Computed values

BiFeO3 in R3m | revTPSS | volume 12.8 A^3/atom; vs measured: BiFeO3 (R3c): volume 12.36 Å³/atom (296 K, diffraction)